Computed values

Task: estimate the PET-OMAD-S (machine-learned potential) result for TiTa2MoAl8 [Imm2].
Answer: bulk modulus 128 GPa

Q: What does PBE give for MgGeZnO3 [P3m1]?
A: The hole mass (harmonic mean over directions) is 1.540 m_e.

Task: estimate the PBEsol result for Hf3N2O3 [Cmcm] (ε_[100] = -2.25%, uniaxial).
Answer: hole mass (harmonic mean over directions) 0.821 m_e, energy relative to the unstrained cell 5.203 meV/atom and uniaxial stress, positive in tension -5.262 GPa

Task: estimate the PBE result for manganese disulphide [Pnnm] (ε_[100] = +1.5%, uniaxial).
Answer: magnetic moment 0.0 μB/atom

Task: estimate the PBEsol result for Li3In [I4/mmm] (remark: without LO-TO splitting).
Answer: highest zone-center phonon 367 cm-1

Task: estimate the PBEsol result for zincblende Si0.5Ge0.5 (remark: doubtful: it includes the strain energy of another functional's geometry).
Answer: formation energy 0.0 eV/atom

Q: What does SevenNet-l3i5 (machine-learned potential) give for Mg3In2O5F2 [I4/mmm]?
A: The formation energy is -1.9 eV/atom.

Q: What does PBE give for a free-standing 2D crystal of ordered AlSe0.5S0.5?
A: The calculated band gap is 1.8 eV.

Q: What does rigid-ion Morse (force field) give for ordered Ge0.5Si0.5O2 [Pmmm]?
A: The volume is 9 Å³/atom.

Q: What does PBEsol give for Hg2Sn [Fm-3m]?
A: The calculated band gap is 0.0 eV.

Q: What does PBE give for CaMgCuS3 [P-62c]?
A: The density is 2.918 g/cm³, the mean distance to the nearest neighbour is 2.399 Å, the lattice constant a is 6.351 Å and the lattice constant c is 7.302 Å.

Q: What does GFN1-xTB (tight binding) give for B3 beryllium selenide (ε_[111] = -2.4%, uniaxial)?
A: The energy relative to the unstrained cell is 6.242 meV/atom and the uniaxial stress, positive in tension is -4.954 GPa.

Q: What does PBEsol give for MgZnO2 [P4/mmm] (remark: without LO-TO splitting)?
A: The highest zone-center phonon is 497 cm-1.

Q: What does PBE0 give for γ-trigermanium tetranitride [Fd-3m]?
A: The calculated smallest direct gap is 3.936 eV.

Task: estimate the LDA result for K5AgS3 [P-62m] (-3% biaxial strain in the (0001) plane).
Answer: energy relative to the unstrained cell 14.21 meV/atom and mean in-plane stress, positive in tension -2.788 GPa

Task: estimate the spline MEAM (force field) result for beta-Ta [P42/mnm].
Answer: volume 19 Å³/atom
Measurements on Ta (P-421m) find a volume of 18.41 Å³/atom (diffraction).

Q: What does SCAN give for ZnGeTe2 [R-3m]?
A: The density of states within about 0.2 eV of the Fermi level is 0.293 states/eV per atom and the mean Fermi velocity is 7.938 10⁵ m/s.

Q: What does PBEsol give for Hg3S2Se [P3m1]?
A: The formation energy is -0.2 eV/atom.

Q: What does rigid-ion Morse (force field) give for BST 50/50 [Fm-3m] (+3% (111) biaxial strain)?
A: The energy relative to the unstrained cell is 24.52 meV/atom and the mean in-plane stress, positive in tension is 9.958 GPa.

Q: What does LDA give for a sheet of BN (+1.2% uniaxial strain along a shortest lattice vector) (remark: without LO-TO splitting)?
A: The highest zone-center phonon is 1375 cm-1.

Task: estimate the r2SCAN result for RbCrF4 [P4/mbm].
Answer: largest spin moment on one atom 2.850 μB

Task: estimate the PBEsol result for a free-standing 2D crystal of InBCO.
Answer: mean distance to the nearest neighbour 1.876 Å, height between the outermost atoms 3.381 Å, lattice constant a 2.979 Å and mean distance from the In site to its 4 nearest neighbours 2.082 Å

Task: estimate the PBE+D3(BJ) result for α-SnO [P4/nmm] (-2.25% biaxial strain in the (001) plane).
Answer: density of states within about 0.2 eV of the Fermi level 0.063 states/eV per atom, energy relative to the unstrained cell 9.513 meV/atom and mean in-plane stress, positive in tension -4.017 GPa

Task: estimate the GW (G0W0 from PBE) result for GaTaC2 [P63mc].
Answer: calculated band gap 0.9 eV

Q: What does LDA give for WTiSi [Cmcm]?
A: The density of states within about 0.2 eV of the Fermi level is 0.762 states/eV per atom.

Task: estimate the SevenNet-l3i5 (machine-learned potential) result for Pb2TiMnO6 [Fm-3m] (remark: not the ground state).
Answer: bulk modulus 149 GPa

Q: What does r2SCAN give for ordered W0.375Mo0.625N [Pmm2] (Pmm2 site ordering, fraction of unlike pairs = 31%)?
A: The formation energy is -0.5 eV/atom.

Task: estimate the PET-MAD-S 1.6 (machine-learned potential) result for Pb2ZnSn2Te5 [P4mm].
Answer: formation energy -0.2 eV/atom

Task: estimate the GFN1-xTB (tight binding) result for titanium(IV) oxide [Pnma] (remark: doubtful: it relaxed to a cell whose proportions differ from the given one's by over 8%).
Answer: volume 15 Å³/atom
As measured, TiO2 (P42/mnm) has a volume of 10.41 Å³/atom (diffraction).

Task: estimate the WC result for Cu2Ag5In3 [Pm] (pressurized to 1.5 GPa).
Answer: density of states within about 0.2 eV of the Fermi level 0.306 states/eV per atom

Task: estimate the PBE result for Hf2Ni3Si4 [Cmce] (+1% (001) biaxial strain).
Answer: longest distance from Si to its first shell of neighbours 2.830 Å and strain normal to the (001) plane -0.697 %

Q: What does PBEsol give for Ba3ZrTi2O9 [Amm2] (-1% (001) biaxial strain) (remark: doubtful: the result may have an error that comes from the set-up or the analysis)?
A: The hole mass (harmonic mean over directions) is 1.296 m_e.